GaMnGe in I4/mmm, #139; r2SCAN; electronic density of states near the Fermi level (within about 0.2 eV): 0.522 states/eV per atom; spin polarization near E$_F$: -20.30 %; largest atomic spin magnetic moment: 3.269 μ_B; vs experiment: GaMnGe (Cu2Sb type, P4/nmm): ordered moment = 1.66 μB (for Mn, M(I) site)
FeRhPdZn in F-43m, (110) surface, 6.3 Å film; HSE06; net spin moment: 1.08 μB per atom
Sn$_3$Pd$_2$RhY$_2$La in Amm2, #38; PET-OMat-S (machine-learned potential); E$_{form}$: -0.93 eV per atom
Co$_6$TaZrSc$_4$ in I4/mmm, #139; PBEsol; incompressibility: 137 GPa
Sr4Al6O12S in I-43m, Ge substituting for Al, 1 in 12; r2SCAN; substitution energy: 6.02 eV
Ga$_4$MoVZr in I-4m2, #119; LAK; calculated VBM–CBM gap: 0.00 eV
WTaSe$_4$ in P-6m2, #187, antimony dopant on a tungsten site ($\mathrm{Sb_{W}}$), 1 in 4; PBEsol (remark: doubtful: it includes the strain energy of another functional's geometry); substitution energy: 3.70 eV
ZnNdAsO(100) surface in P4/nmm, #129, 4.0 Å film; PBEsol+SOC; specific surface energy: 0.82 J m⁻²
Pb$_3$O$_4$ (lead(II,IV) oxide) in P4$_2$/mbc, #135, hafnium dopant on a lead site ($\mathrm{Hf_{Pb}}$) (6-fold site), 1 in 12; HSE06; calculated maximum bandgap in the neighbourhood of the Fermi energy: 2.287 eV; calculated occupied-unoccupied gap: 2.287 eV; vs experiment: undoped Pb3O4 (P42/mbc): band gap = 2.1 eV (powder, optical)
Fe$_4$ScAs$_2$ in P4$_2$/mnm, #136; PET-OMat-S (machine-learned potential); incompressibility: 110 GPa
Na2ZnSn2S6 in Fdd2, Li substituting for Na, 1 in 8; HSE06; calculated maximum bandgap in the neighbourhood of the Fermi energy: 2.878 eV; calculated occupied-unoccupied gap: 2.878 eV; vs experiment: undoped Na2ZnSn2S6 (orthorhombic, Fdd2): band gap = 2.71 eV
Al$_6$AsSb$_5$ in Cm, #8; PBEsol; calculated maximum bandgap in the neighbourhood of the Fermi energy: 0.833 eV; calculated occupied-unoccupied gap: 0.833 eV
InAg$_4$Au(11-20) surface in P3m1, #156, 4.4 Å film; r2SCAN; specific surface energy: 0.88 J m⁻²
Pt$_3$Pd$_9$Hf$_2$Sc$_2$ in I4/mmm, #139; MS0; electronic density of states near the Fermi level (within about 0.4 eV): 0.489 states/eV per atom
VSe2H in R3m; LDA; average electron effective mass: 0.80 m_e
Y$_4$SnC$_2$Bi in P-6m2, #187; r2SCAN; a: 3.667 Å; unit-cell parameter c: 15.56 Å
YCu2O4 in I41/a; PBEsol; net spin moment: 0.12 μB per atom
Na3LiI4 in Cmmm, Zn substituting for Na (site 2 of 2), 1 in 12; r²SCAN+rVV10; net μ$_{spin}$ per cell: 1 μ_B; largest atomic spin magnetic moment: 0.524 μ_B
Cr (chromium metal) in Pm-3n, #223, lutetium at a substitutional site ($\mathrm{Lu_{Cr}}$) (14-fold site), 12.5% Lu; PBEsol; electronic density of states near the Fermi level (within about 0.4 eV): 1.128 states/eV per atom
V$_2$La$_2$SrBaO$_8$ in Amm2, #38; MACE-MPA-0 (machine-learned potential); volume per atom: 14.4 A^3/atom
Co$_2$IrCr(001) surface in Cmcm, #63, 8.0 Å film; N12 (remark: doubtful); WF: 4.84 eV
Sc2RhIn8 in P4/mmm; HSEsol; electronic density of states near the Fermi level (within about 0.4 eV): 0.323 states/eV per atom
CuPt$_5$ in Cmmm, #65; BEEF-vdW; E$_{form}$: -0.08 eV per atom
Cu$_2$Pt$_3$Fe$_4$ in C2/m, #12; BEEF-vdW (remark: doubtful: it includes the strain energy of another functional's geometry); E$_{form}$: -0.07 eV per atom